Task: estimate the r2SCAN result for ScHfCN (space group P4/nmm, no. 129).
Answer: E_form -1.60 eV/atom

Task: estimate the HSE06+D3 result for Cu3TaTe2Se2 (space group Cmm2, no. 35).
Answer: E_form -0.40 eV/atom

Task: estimate the r2SCAN result for Na3LiMo2O8 (space group R-3m, no. 166).
Answer: E_form -2.24 eV/atom

Task: estimate the r2SCAN+rVV10 result for TlCuS (space group P4/nmm, no. 129).
Answer: E_form -0.34 eV/atom
Measurements on TlCuS (P4/nmm) find a formation enthalpy of -88.31 kJ/mol (298 K, EMF of cells with a Cu+ solid electrolyte).

Q: What does PBE give for LiReIr2 (space group P-6m2, no. 187)?
A: The E_form is -0.17 eV/atom.

Task: estimate the r2SCAN result for BiCd2InO6 (space group R3, no. 146).
Answer: E_form -1.32 eV/atom

Q: What does r2SCAN give for Ta3Ge4Si2 (space group C222, no. 21)?
A: The E_form is -0.27 eV/atom.

Q: What does r2SCAN give for MoGaAl4 (space group C222_1, no. 20)?
A: The E_form is -0.23 eV/atom.

Q: What does r2SCAN give for UFe2GeSi (space group I4mm, no. 107)?
A: The E_form is -0.34 eV/atom.

Q: What does PBEsol give for PbAl2S4 (space group I422)?
A: The E_form is -0.93 eV/atom.

Task: estimate the r2SCAN+rVV10 result for beta-Ga2O3 (space group C2/m, no. 12).
Answer: E_form -2.15 eV/atom
Measurements on it find a formation enthalpy of -260.3 kcal/mol (β, 298 K).

Q: What does r2SCAN give for α-K2TaF7?
A: The E_form is -3.47 eV/atom.

Q: What does PBE give for BaZrCu4 (space group P6/mmm, no. 191)?
A: The E_form is -0.08 eV/atom.

Task: estimate the r2SCAN result for BaYSnS (space group Cmcm, no. 63).
Answer: E_form -1.61 eV/atom

Q: What does r2SCAN+rVV10 give for TlSe-type In0.5Ga0.5Se?
A: The E_form is -0.58 eV/atom.

Task: estimate the PBEsol result for SmNi4Sb (space group Cmmm, no. 65).
Answer: E_form -0.43 eV/atom

Q: What does r2SCAN+D4 give for Hf2N2ICl (space group P2_1/m, no. 11)?
A: The E_form is -1.93 eV/atom.

Q: What does r2SCAN+D4 give for RhOF (space group Pmmn, no. 59)?
A: The E_form is -1.26 eV/atom.

Task: estimate the PBE result for InAlO3 (space group P6_3/mmc, no. 194).
Answer: E_form -2.23 eV/atom

Q: What does r2SCAN give for KCdP (space group P6_3/mmc, no. 194)?
A: The E_form is -0.48 eV/atom.

Task: estimate the r2SCAN result for LiGe2N3 (space group C2/m, no. 12).
Answer: E_form -0.12 eV/atom

Task: estimate the r2SCAN result for GdNiBC (space group P4/nmm, no. 129).
Answer: E_form -0.54 eV/atom

Q: What does r2SCAN+rVV10 give for wulfenite (PbMoO4) (space group I4_1/a, no. 88)?
A: The E_form is -2.00 eV/atom.
In the lab, PbMoO4 (I41/a) shows a formation enthalpy of -1051.9 kJ/mol (wulfenite, 298.15 K).

Task: estimate the r2SCAN result for Li8Pd5H7 (space group I4mm, no. 107) (treated as non-magnetic).
Answer: E_form -0.44 eV/atom

Task: estimate the r2SCAN result for IrTaO4 (space group P2/c).
Answer: E_form -2.03 eV/atom

Task: estimate the r2SCAN result for NpNSe (space group P4/nmm).
Answer: E_form -1.49 eV/atom

Task: estimate the PBE result for Pd2Cu5 (space group P6/mmm, no. 191).
Answer: E_form -0.02 eV/atom

Q: What does r2SCAN+rVV10 give for Cs2Zn3O4 (space group C2/c, no. 15)?
A: The E_form is -1.58 eV/atom.

Task: estimate the r2SCAN result for NbNi2Si2 (space group I4/mmm, no. 139).
Answer: E_form -0.60 eV/atom

Task: estimate the r2SCAN result for β-Ag2MoO4.
Answer: E_form -1.32 eV/atom
When it is measured, the formation enthalpy is -206.6 kcal/mol, or -1.28 eV/atom (298 K).

Task: estimate the r2SCAN result for SnF2 (space group Fm-3m, no. 225).
Answer: E_form -2.26 eV/atom
Measurements on SnF2 (C2/c) find a formation enthalpy of -648.5 kJ/mol (298.15 K).

Q: What does r2SCAN give for LaDyNi4 (space group F-43m, no. 216)?
A: The E_form is -0.32 eV/atom.